DFT results

Q: What does PBE give for trigonal GeSi₂ [No. 164]?
A: The bulk modulus is 79 GPa.

Q: What does SevenNet-0 (machine-learned potential) give for tetragonal ZnMg₂O₃ [No. 139] (under uniaxial strain of -0.8% in the [100] direction)?
A: The energy relative to the unstrained cell is 0.462 meV/atom and the uniaxial stress, positive in tension is -1.848 GPa.

Q: What does PBEsol give for monoclinic GaAl₂In₂Y₃N₈ [No. 8] (under uniaxial strain of +2.4% in the [100] direction)?
A: The mean electron mass is 0.70 electron masses.

As measured, Sb (Fm-3m) has a = 4.61 Å (diffraction). As measured, Sb (phase not stated) has a density of 6.691 g/cm³ (298 K, compressed).
Task: estimate the PBEsol result for fcc Sb [Fm-3m].
Answer: density 7.778 g/cm³, mean distance to the nearest neighbour 3.325 Å, lattice constant a 4.702 Å and mean distance from the Sb site to its 12 nearest neighbours 3.325 Å

Task: estimate the PET-OMat-S (machine-learned potential) result for rhombohedral cobalt monogermanide [No. 166] (+0.5% (11-20) biaxial strain).
Answer: volume 12.9 Å³ per atom

Q: What does r²SCAN give for rock-salt YSb [Fm-3m]?
A: The density of states within about 0.2 eV of the Fermi level is 0.110 states/eV per atom.

Q: What does AM05 give for tetragonal CdYCsN₂ [No. 115]?
A: The volume is 24.3 Å³ per atom.

As measured, unstrained TiO2 (anatase, I41/amd) has an electron mass of 1 m_e (single crystal).
Task: estimate the WC result for trigonal titanium dioxide [No. 152] (under uniaxial strain of +1% in the [0001] direction).
Answer: mean electron mass 1.15 electron masses

Q: What does PBEsol give for tetragonal Ta₂SrPbO₆ [No. 123]?
A: The volume is 13.1 Å³ per atom.

Task: estimate the PBEsol result for trigonal ordered Ga₀.₅Al₀.₅N [No. 156] (uniaxially strained by +1.5% along [1-100], zero transverse strain).
Answer: lowest optical phonon at the zone centre (negative if imaginary) 181.8 cm⁻¹

When Ge (Fd-3m) is measured, the bulk modulus is 74.9 GPa (diamond, 0 K).
Q: What does WC give for diamond-cubic germanium?
A: The bulk modulus is 68 GPa.

Task: estimate the PET-MAD-S 1.6 (machine-learned potential) result for monoclinic Nb₅TaN₆ [No. 12].
Answer: bulk modulus 259 GPa